strontium tungstate (C2/c), neutral O self-interstitial (O$_\text{i}$), 24-atom cell by PBE0@PBE => calculated widest gap near the Fermi level 6.587 eV, calculated gap between filled and empty levels 6.587 eV
GaTiCl$_6$, neutral Ti monovacancy (V$_\text{Ti}$) in a sheet, 32-atom cell by DFT-r2SCAN => calculated widest gap near the Fermi level 2.210 eV, calculated gap between filled and empty levels 2.210 eV
Li$_8$I$_7$Br (I4/mmm), far pair by HSE06@PBE => calculated widest gap near the Fermi level 5.029 eV, calculated gap between filled and empty levels 5.029 eV
Ge3N4 (P31c) by DFT-HSE06 => calculated widest gap near the Fermi level 3.347 eV, calculated gap between filled and empty levels 3.347 eV
Ge$_5$Si (P6$_3$mc) by MS2 => calculated widest gap near the Fermi level 0.254 eV, calculated gap between filled and empty levels 0.254 eV
AlIn$_3$O$_6$ (R3), neutral antisite Al on the In sublattice (Al$_\text{In}$) (site 1 of 3), 40-atom cell by DFT-PBEsol => calculated widest gap near the Fermi level 1.726 eV, calculated gap between filled and empty levels 1.726 eV
MoWO$_6$ (P4mm), neutral Mo monovacancy (V$_\text{Mo}$), 32-atom cell by DFT (LDA) (remark: doubtful: the moment doesn't fit the electron count, so bands are partly filled on this k-mesh) => calculated widest gap near the Fermi level 0.843 eV, calculated gap between filled and empty levels 0.000 eV
Hg2SiO4 (Fddd), Sb substituting for Si, 1 in 4 by DFT-PBE => calculated widest gap near the Fermi level 0.677 eV, calculated gap between filled and empty levels 0.000 eV
Ge5SiAsP5, S substituting for P (site 2 of 5) in a sheet, 10% S by DFT-r2SCAN => calculated widest gap near the Fermi level 1.509 eV, calculated gap between filled and empty levels 0.000 eV
magnesium tantalate (Pmn2$_1$), neutral Ta monovacancy (V$_\text{Ta}$), 36-atom cell by HSEsol => calculated widest gap near the Fermi level 2.248 eV, calculated gap between filled and empty levels 1.746 eV, net spin moment of the cell 5 μB, largest spin moment on one atom 0.950 μB; vs experiment: undoped MgTa2O6 (P42/mnm): band gap = 4.28 eV (absorption edge in optical transmission)
GeSiO$_4$ (P$\bar{4}$2$_1$m), neutral O monovacancy (V$_\text{O}$) (next to 2 Ge and 1 Si), 24-atom cell by DFT-PBE => calculated widest gap near the Fermi level 2.732 eV, calculated gap between filled and empty levels 2.732 eV
MgSnGeO5 (Amm2), F substituting for O (site 6 of 6), 1 in 30 by r2SCAN+D3(BJ) => calculated widest gap near the Fermi level 2.439 eV, calculated gap between filled and empty levels 0.000 eV
ZnBeO$_2$ (P3m1), In substituting for Zn (In$_\text{Zn}$) (site 2 of 3), 11.1% In by PBE0 (remark: doubtful: the moment doesn't fit the electron count, so bands are partly filled on this k-mesh) => calculated widest gap near the Fermi level 1.368 eV, calculated gap between filled and empty levels 0.000 eV, net spin moment of the cell 0.556 μB, largest spin moment on one atom 0.080 μB
GeSi$_3$O$_8$ (P2/m), neutral O monovacancy (V$_\text{O}$) (site 4 of 4), 48-atom cell by DFT (LDA) => calculated widest gap near the Fermi level 2.565 eV, calculated gap between filled and empty levels 2.565 eV
Cs$_4$F$_2$ICl (P4/m), Se substituting for Cl (Se$_\text{Cl}$), 1 in 4 by RPBE => calculated widest gap near the Fermi level 3.414 eV, calculated gap between filled and empty levels 0.133 eV
α-NaFeO2-type HfSrN$_2$ by DFT-r2SCAN => calculated widest gap near the Fermi level 0.607 eV, calculated gap between filled and empty levels 0.607 eV
SnGe$_3$Se$_8$ (P$\bar{4}$) by PW91 => calculated widest gap near the Fermi level 1.417 eV, calculated gap between filled and empty levels 1.417 eV
GeSi$_5$N$_8$ (I$\bar{4}$) by DFT-r2SCAN => calculated widest gap near the Fermi level 4.100 eV, calculated gap between filled and empty levels 4.100 eV
MoWS$_3$Te (P3m1) by HSE06@PBE => calculated widest gap near the Fermi level 1.078 eV, calculated gap between filled and empty levels 1.078 eV
monoclinic sodium hydroxide by DFT-PBE => calculated widest gap near the Fermi level 3.150 eV, calculated gap between filled and empty levels 3.150 eV
bismuth sulfide (R$\bar{3}$m) by r2SCANh => calculated widest gap near the Fermi level 1.440 eV, calculated gap between filled and empty levels 1.440 eV; vs experiment: Bi2S3 (Pnma): band gap = 1.3 eV (direct)
anatase-type tin dioxide by DFT-HSE06 => calculated widest gap near the Fermi level 3.482 eV, calculated gap between filled and empty levels 3.482 eV; vs experiment: SnO2 (P42/mnm): band gap = 3.6 eV (0 K)
WMoS4 (P-6m2), V substituting for Mo, 11.1% V by DFT (LDA) => calculated widest gap near the Fermi level 0.721 eV, calculated gap between filled and empty levels 0.000 eV; vs experiment: undoped WMoS4 (alloy, P63/mmc): band gap = 1.4 eV (photoluminescence at ambient conditions)
ZrHf$_3$O$_8$ (Amm2), Sc substituting for Hf (Sc$_\text{Hf}$) (site 1 of 2), 1 in 6 by DFT-r2SCAN => calculated widest gap near the Fermi level 4.564 eV, calculated gap between filled and empty levels 0.000 eV
pyrite-type germanium dioxide, neutral Ge monovacancy (V$_\text{Ge}$), 24-atom cell by DFT-HSE06 => calculated widest gap near the Fermi level 1.147 eV, calculated gap between filled and empty levels 0.252 eV, net spin moment of the cell 4 μB, largest spin moment on one atom 0.431 μB; vs experiment: undoped GeO2 (rutile, P42/mnm): band gap = 4.6 eV
TiZr$_2$HfO$_8$ (I$\bar{4}$), Bi substituting for Hf (Bi$_\text{Hf}$), 1 in 4 by r2SCANh => calculated widest gap near the Fermi level 2.513 eV, calculated gap between filled and empty levels 1.088 eV, net spin moment of the cell 1 μB, largest spin moment on one atom 0.148 μB
MoWS$_2$Se$_2$ (P3m1), Cr substituting for W (Cr$_\text{W}$), 1 in 4 by DFT-PBEsol (remark: doubtful) => calculated widest gap near the Fermi level 0.527 eV, calculated gap between filled and empty levels 0.527 eV; vs experiment: MoWS2Se2 (alloy, P63/mmc): optical gap = 1.74 eV (nanostructure, UV-Vis absorbance)
In2Al2PSb3 (Pmm2) by revPBE => calculated widest gap near the Fermi level 0.554 eV, calculated gap between filled and empty levels 0.554 eV
orthorhombic magnesium silicon nitride, C substituting for N (C$_\text{N}$) (site 1 of 2), 1 in 16 by HSE06@PBE => calculated widest gap near the Fermi level 3.391 eV, calculated gap between filled and empty levels 1.586 eV, net spin moment of the cell 1 μB, largest spin moment on one atom 0.194 μB; vs experiment: undoped MgSiN2 (Pna21): band gap = 5.6 eV (X-ray emission and absorption)
BiSbSeTe$_2$, Zn substituting for Bi (Zn$_\text{Bi}$) in a sheet, 1 in 4 by DFT-HSE06 => calculated widest gap near the Fermi level 0.956 eV, calculated gap between filled and empty levels 0.000 eV
GeHf$_3$O$_8$ (C2), neutral O monovacancy (V$_\text{O}$) (site 2 of 4), 24-atom cell by DFT-HSE06 => calculated widest gap near the Fermi level 3.144 eV, calculated gap between filled and empty levels 3.079 eV
Si$_3$Sn (P$\bar{4}$m2), neutral Li interstitial (Li$_\text{i}$), under +1.6% of biaxial strain in the (001) plane, 32-atom cell by DFT-r2SCAN => calculated widest gap near the Fermi level 0.458 eV, calculated gap between filled and empty levels 0.000 eV